[GGA-PBE] Ni2Ge (P63/mmc), -2% isotropic strain within the (0001) plane: out-of-plane strain normal to (0001) = 1.615 %
[GGA-PBE] Y2Si3As4O3 (P-421m): mean atomic volume = 20 Å³ per atom
[PET-MAD-S 1.6 (machine-learned potential)] GaAlP2 (P3m1), +1.6% strain applied along the [0001] axis: mean atomic volume = 21 Å³ per atom
[r²SCAN] Pb2YNbO6 (Fm-3m): minimum optical phonon frequency ω_min at the Γ point (imaginary modes negative) = -193.9 cm⁻¹
[rev-vdW-DF2] NbWSe2Te2 (P-6m2): mean atomic volume = 23 Å³ per atom
[LDA] Hf3Zr2N5 (R-3m): D(E) averaged from about 0.2 eV below to about 0.2 eV above E_F = 0.318 states/eV per atom
[HSE06@PBE] ZnSnAl4O8 (C2/m): calculated bandgap = 1.3 eV
[GGA-PBEsol] LiYCu4 (F-43m): length of lattice vector a = 7.060 Å, density ρ = 6.606 g cm⁻³, average nearest-neighbor distance ⟨d_NN⟩ = 2.622 Å, shortest Cu–X distance (X in the first shell) = 2.469 Å, longest Cu–X distance (X = first-shell neighbor) = 2.523 Å
[WC] BaSrRu2O6 (Imm2), -2% isotropic strain within the (001) plane: total magnetic moment per atom = 0.3 Bohr magnetons per atom
[optB88-vdW] PbSn4Se5 (I4/mmm), +1.6% isotropic strain within the (001) plane: mean atomic volume = 30 Å³ per atom
[GGA-PBE] 4H-ZnSe: density ρ = 5.087 g cm⁻³, average nearest-neighbor distance ⟨d_NN⟩ = 2.482 Å, length of lattice vector a = 4.051 Å, cell length c = 13.27 Å, average nearest-neighbor distance at the 4-coordinate Se site = 2.483 Å; vs measured: ZnSe (F-43m): density 5.26 g/cm³ (300 K)
[BLYP] ScLaBiTiO6 (R3): D(E) averaged from about 0.2 eV below to about 0.2 eV above E_F = 0.298 states/eV per atom
[PET-OMat-S (machine-learned potential)] ScAlPAs (Pmn21), in the InAlPAs lattice: minimum optical phonon frequency ω_min at the Γ point (imaginary modes negative) = 63.68 cm⁻¹
[GGA-PBEsol] CrTiCN (Cm), at 4.5 GPa: length of lattice vector a = 5.038 Å, cell parameter along the b axis = 2.977 Å, cell length c = 5.015 Å, density ρ = 5.915 g cm⁻³, average nearest-neighbor distance ⟨d_NN⟩ = 2.041 Å, shortest C–X distance (X in the first shell) = 2.010 Å
[GGA-PBEsol] cubic BaZrO3 (Pm-3m), -2.4% strain applied along the [111] axis: hole effective mass (harmonic mean over directions) = 1.186 m_e, total energy per atom referenced to zero strain = 6.237 meV/atom, uniaxial stress (tension positive) = -5.515 GPa
[GGA-PBEsol] KCaCO3F (P-6m2), -2.4% isotropic strain within the (0001) plane: length of lattice vector a = 4.955 Å, cell length c = 4.498 Å, density ρ = 2.746 g cm⁻³, average nearest-neighbor distance ⟨d_NN⟩ = 1.771 Å, shortest O–X distance (X in the first shell) = 1.290 Å, longest O–X distance (X = first-shell neighbor) = 1.290 Å; vs measured: unstrained KCaCO3F (P-6m2): a = 5.101, c = 4.455 Å (295 K, diffraction)
[rev-vdW-DF2] GeBi3SbTe7 (P3m1): formation enthalpy = -0.2 eV atom⁻¹
[GGA-PBE] HfSnO4 (Cmmm), uniaxial strain ∥ [001]: +1%, transverse dimensions constant: average nearest-neighbor distance ⟨d_NN⟩ = 2.100 Å, shortest Hf–X distance (X in the first shell) = 2.096 Å, longest Hf–X distance (X = first-shell neighbor) = 2.104 Å
[B3LYP] Sc2AlGaO6 (R3): calculated min. direct gap = 6.950 eV
[GGA-PBEsol] LuYIn4Ga2 (Pmm2), +1% isotropic strain within the (001) plane: calculated bandgap = 0.0 eV
[GGA-PBEsol] rock-salt LaS (Fm-3m), at 1 GPa: calculated bandgap = 0.0 eV; vs measured: LaS (Fm-3m) at ambient pressure: band gap 0 eV (a metal, no gap)
[PBE+U] NiZn2V6O18 (P-1): total magnetic moment per atom = 0.1 Bohr magnetons per atom
[LDA] CdSiN2 (P-6m2): calculated bandgap = 0.0 eV
[GGA-PBE] Hf2N (P42/mnm): mean atomic volume = 15 Å³ per atom
[GGA-PBE] Co5Pt2Cu (P3m1), +1% isotropic strain within the (0001) plane: total magnetic moment per atom = 1.1 Bohr magnetons per atom
[HSE] zinc-blende GaAs: calculated bandgap = 1.4 eV; vs measured: band gap 1.42 eV (cubic, direct)
[GGA-PBEsol] CrMoN2 (P3m1): density ρ = 6.737 g cm⁻³, average nearest-neighbor distance ⟨d_NN⟩ = 1.872 Å, length of lattice vector a = 2.995 Å, cell length c = 5.584 Å, average nearest-neighbor distance at the 4-coordinate Cr site = 1.834 Å
[GGA-PBEsol] In4PAs3 (P-43m): mean atomic volume = 28 Å³ per atom
[r²SCAN] Ti2SiGeO8 (Immm), +1% isotropic strain within the (001) plane: hole effective mass (harmonic mean over directions) = 1.666 m_e, total energy per atom referenced to zero strain = 4.288 meV/atom, avg. in-plane stress (+ = tension) = 7.098 GPa
[LDA] ZnSiBi2 (P3m1): D(E) averaged from about 0.2 eV below to about 0.2 eV above E_F = 0.341 states/eV per atom, mean Fermi speed = 4.084 10⁵ m/s
[SevenNet-0 (machine-learned potential)] HgPbO3 (Cmcm): minimum optical phonon frequency ω_min at the Γ point (imaginary modes negative) = -85.56 cm⁻¹
[LAK] TaNb3C2N2 (Pm) (remark: doubtful: it includes the strain energy of another functional's geometry): formation enthalpy = -0.8 eV atom⁻¹